Calculated properties

DFT-PBE run on manganese niobium sulfide (MnNbS4) (space group Amm2, orthorhombic), under biaxial strain of +2.4% in the (100) plane finished: calculated band gap = 0.00 eV
DFT-PBEsol run on Co-Fe compound Co3Fe (space group C2/m, monoclinic) finished: energy of formation = 0.03 eV per atom
DFT-PBEsol run on NaCl-type mercury(II) telluride, 0.5 GPa finished: volume = 26.9 Å³ per atom [experimental value: HgTe (F-43m) at ambient pressure: volume = 33.85 Å³/atom (diffraction)]
DFT-PBE run on vanadium tantalum carbide (VTaC2) (space group R-3m, rhombohedral), under biaxial strain of +1% in the (10-10) plane finished: volume = 10.3 Å³ per atom
DFT-PBEsol run on Ge3Si (space group P3m1), -1% uniaxial strain along [0001] finished: volume = 21.8 Å³ per atom
DFT-PBE run on sodium platinum carbide (Na2PtC2) (space group P-3m1, trigonal) finished: energy of formation = -0.12 eV per atom
r2SCAN+rVV10 run on hafnium vanadium sulfide (HfVS4), 2D sheet finished: density of states within about 0.2 eV of the Fermi level = 0.282 states/eV per atom, spin polarisation near the Fermi level = 92.34 %, largest spin moment on one atom = 1.250 μB
rev-vdW-DF2 run on BN (space group Fmm2), -3.6% biaxial strain in the (010) plane finished: longest distance from N to its first shell of neighbours = 1.397 Å, strain normal to the (010) plane = -0.411 %
MACE-MPA-0+D3(BJ) (machine-learned potential) run on ordered Mg0.5Zn0.5Al2O4 (space group F-43m, cubic), +3.6% biaxial strain in (001), no Poisson relaxation finished: energy relative to the unstrained cell = 30.91 meV/atom, mean in-plane stress, positive in tension = 13.23 GPa
PBE+D3(BJ) run on AlGa3B4N4Sb4 (space group P-6m2) finished: energy of formation = 0.55 eV per atom
LDA+SOC run on SnCuO2 (space group P4mm) (remark: doubtful) finished: density of states at the Fermi level = 0.393 states/eV per atom, mean Fermi velocity = 3.712 10⁵ m/s
PET-OMat-S (machine-learned potential) run on rock-salt scandium(III) nitride, under uniaxial strain of -3.6% in the [110] direction finished: volume = 11.3 Å³ per atom [experimental value: unstrained ScN (Fm-3m): volume = 10.94 Å³/atom (diffraction)]